First-principles data

DFT-r2SCAN predicts that In3C2F in P3 has a density of 5.60 g/cm³, a cohesive energy of 4.47 eV/atom and a states at Fermi level of 0.25 per eV per atom.

r²SCAN+U gives CrFeCuO3 in P-1 a largest atomic moment of 3.31 μB, a magnetisation of 0.00 T and a lead of parallel spins over the best other order of -39 meV per magnetic atom.

r²SCAN+U predicts that CuLaO3 in R-3c has a volume of 11.5 Å³/atom. In the lab, it shows a volume of 11.54 Å³/atom (diffraction).

DFT-r2SCAN predicts that Mn7Se8 in C2/m (remark: the magnetic order is undecided) has a net magnetic moment of 0.23 μB/atom.

DFT-PBEsol predicts that Rh2CoZr in P4/mmm has a formation energy of -0.51 eV/atom.

DFT-r2SCAN predicts that TaCu2O3 in P2/c has a formation energy of -1.88 eV/atom.

r²SCAN+rVV10 gives the (100) face of SnLi2Te3 in Cmc21 an ionization energy of 5.50 eV.

DFT-r2SCAN gives GaFe3Sc3Ge2 in P-62m a formation energy of -0.53 eV/atom.

DFT-r2SCAN gives WGa3N5 in Pc a volume of 11.4 Å³/atom.

DFT-r2SCAN gives LaAu3C3 in P-3m1 a formation energy of -0.39 eV/atom.

DFT-r2SCAN gives Cr2GeC MAX phase a bulk modulus of 95 GPa. Measurements on it find a bulk modulus of 182 GPa (compression to 50 GPa).

DFT-r2SCAN gives the (10-10) surface of Mn2AlC in P63/mmc a surface energy of 1.71 J/m2.

DFT-r2SCAN predicts that Fe2Pb2O5 in Pbcn has a density of 5.91 g/cm³, an energy above competing phases of 90 meV/atom and a cohesive energy of 4.64 eV/atom. Experimentally, Fe2Pb2O5 (tetragonal) has a density of 8180 kg/m³, or 8.18 g/cm³.

DFT-HSE06 gives PuPaBiO6 in C2/m a net magnetic moment of 0.00 μB/atom.

DFT-r2SCAN predicts that Zr2IrPd5 in P4/mmm has an energy given off on taking up N2 of 1.99 eV per molecule and a mass that the first step takes up as N2 of 1.0 %.

DFT-PBEsol gives FeMnC in P63mc a net magnetic moment of 0.00 μB/atom.

the relaxation of a second structure type (r²SCAN+rVV10) gives MgPo in Fm-3m a computed change of the functional's gap to the zinc-blende form of 1.28 eV and a change of volume to the zinc-blende form of 27.8 %.

DFT-r2SCAN predicts that Fe6H in C2/m has a largest atomic moment of 2.82 μB, a magnetisation of 2.53 T, a size of the spin polarisation at Fermi level of 58 % and a lead of parallel spins over the best other order of 20 meV per magnetic atom.

derived from G0W0 from HSE06 gives TcLaNa14Si4O20 in I-4 (start: HSE06) a widening of HSE06's gap by G0W0 of 2.25 eV.

DFT-r2SCAN predicts that Ca5As8 in C2/m has a density of 4.01 g/cm³, an energy above competing phases of 14 meV/atom and a cohesive energy of 3.56 eV/atom.

DFT-r2SCAN predicts that Ir2Sc2B in Amm2 has a net magnetic moment of 0.00 μB/atom.

DFT-r2SCAN predicts that Mo2WN6 in P3m1 has a density of 8.96 g/cm³, an energy above competing phases of 78 meV/atom and a cohesive energy of 5.72 eV/atom.

DFT-HSE06 predicts that BiSrNaO4 in P4122 has a formation energy of -1.61 eV/atom.

DFT-r2SCAN predicts that Ruddlesden-Popper Ba2SnO4 in I4/mmm has a shear modulus of 56 GPa and a Young's modulus of 144 GPa.

DFT-r2SCAN gives IrScO4 in P21/c a largest atomic moment of 0.68 μB, a magnetisation of 0.00 T and a lead of parallel spins over the best other order of -47 meV per magnetic atom.

DFT-r2SCAN predicts that Ga2C in C2 has a density of 5.12 g/cm³, an energy above competing phases of 63 meV/atom, a cohesive energy of 4.37 eV/atom and a states at Fermi level of 0.20 per eV per atom.

DFT-r2SCAN predicts that PdZrB in Pnma has a density of 8.24 g/cm³, an energy above competing phases of 322 meV/atom, a cohesive energy of 5.94 eV/atom and a states at Fermi level of 0.47 per eV per atom.

DFT-r2SCAN gives WNbInN4 in R3 a net magnetic moment of 0.00 μB/atom.

r²SCAN+rVV10 predicts that AgInO(AsO4) in P21/m has a volume of 12.5 Å³/atom.

r²SCAN+DMFT at 600 K with a fixed double counting, paramagnetic gives NaCu2TiTe3 in R3m (double counting: fixed, bands: r2scan, kelvin: 600) a paramagnet's gap by DMFT of 0.0 eV, a paramagnet's largest lasting local moment along one axis by DMFT of 1.20 μB and a largest instantaneous local moment along one axis by DMFT of 1.78 μB.

DFT-r2SCAN predicts that SiO2 in I-43m has a bulk modulus of 20 GPa. Experiment gives SiO2 (amorphous) a bulk modulus of 36 GPa (adiabatic).

DFT-r2SCAN gives Ca3SiSe5 in P42/mcm a net magnetic moment of 0.00 μB/atom.